Calculated properties

rVV10 gives Al2Ru (space group I4/mmm) an atomic volume of 14 Å^3/atom.
PBE gives Li2NiCo3O8 (space group R3m) (at 3 GPa) a net magnetization of 0.1 μ_B/atom.
PBE predicts that SnGaFe6 (space group P4/mmm) (at 15 gigapascals) has a net magnetization of 1.6 μ_B/atom.
PBEsol predicts that Sn6S3SeTe2 (space group C2/m) has a calculated band gap of 0.0 eV.
PET-OMat-S (machine-learned potential) gives PtMnSTe (space group R3m) (remark: doubtful: it includes the strain energy of another functional's geometry) a heat of formation of -0.2 eV atom⁻¹.
mBJ gives ordered MnZr0.5Ti0.5O3 (space group R3) ((0001)-plane biaxial strain: +3.6%, cell clamped out of plane) (remark: not the ground state) a maximum local spin moment of 4.613 Bohr magnetons.
r2SCAN predicts that Pb3SnTi2O9 (space group Pmm2) has an atomic volume of 13 Å^3/atom.
PBE+D3(BJ) gives CdI2-type HfS2 (-1% (0001) biaxial strain) (remark: without LO-TO splitting) a maximum zone-center phonon frequency (no LO-TO splitting) of 339 cm⁻¹. Measurements on unstrained HfS2 (1T, P-3m1) find a highest zone-centre phonon of 340.2 cm⁻¹ (300 K, Raman scattering).
PBEsol predicts that hexagonal La2O3 (space group P-3m1) (-3% (0001) biaxial strain) has a static ε_r of 23. When unstrained La2O3 (P-3m1) is measured, the static permittivity is 30 (approximate).
r2SCAN predicts that rock-salt HfN (space group Fm-3m) has an atomic volume of 12 Å^3/atom. In experiments on HfN (Fm-3m), the volume is 11.53 Å³/atom (diffraction).
Stillinger-Weber (force field) predicts that a two-dimensional structure of WSSe (uniaxially strained in-plane by +2%, normal to a shortest lattice vector) has a lowest zone-center optical phonon frequency (negative if imaginary) of 125.3 cm⁻¹.
PBE predicts that CsNi3Sn3 (space group Pmmn) has a cell length a of 4.278 Å, a lattice constant b of 7.785 Å and a lattice constant c of 8.860 Å.
r2SCAN predicts that InPdLu (space group P-62m) ((0001)-plane biaxial strain: +2%, cell clamped out of plane) has a mean nearest-neighbor separation of 2.875 Å, a shortest In–X distance (X in the first shell) of 2.763 Å and a maximum first-shell bond length around indium of 2.905 Å.
PBE predicts that MnS2 (space group Pnnm) (+4.5% biaxial strain in the (001) plane) has a maximum first-shell bond length around sulfur of 2.548 Å and a perpendicular strain ε_⊥ along the (001) normal of -1.473 %.
PET-OMat-S (machine-learned potential) predicts that InAgLi4Si2 (space group R-3m) has an atomic volume of 16 Å^3/atom.
GFN1-xTB (tight binding) predicts that HgPb3Se4 (space group R-3m) (remark: without LO-TO splitting) has a maximum zone-center phonon frequency (no LO-TO splitting) of 201 cm⁻¹.
PBE gives Fe4Ta4Si7 (space group I4/mmm) an atomic volume of 13 Å^3/atom.
r2SCAN predicts that Tl6ClBr5 (space group C2/m) has an atomic volume of 31 Å^3/atom.
GW (G0W0 from PBE) gives berndtite (SnS2) (space group P-3m1) a calculated E_g (direct) of 2.555 eV. In the lab, it shows a smallest direct gap of 2.88 eV (optical measurement).
PBEsol gives Pb2TeSeO6 (space group Pm) an atomic volume of 16 Å^3/atom.
r2SCAN predicts that ordered Ga0.75Al0.25P (space group P3m1) (same cell size and shape as Ga3AlAs4) has a mean nearest-neighbor separation of 2.452 Å and a mean distance d_avg of the 4 nearest atoms from the P site of 2.456 Å.
PBE predicts that TaScBa2O6 (space group P4/mmm) (+0.5% (110) biaxial strain) has an atomic volume of 15 Å^3/atom.
PBE gives SrMgB8 (space group Pmn21) a heat of formation of -0.1 eV atom⁻¹.
r2SCAN+D3(BJ) predicts that HfWS2Se2 (space group P3m1) has a calculated band gap of 0.0 eV.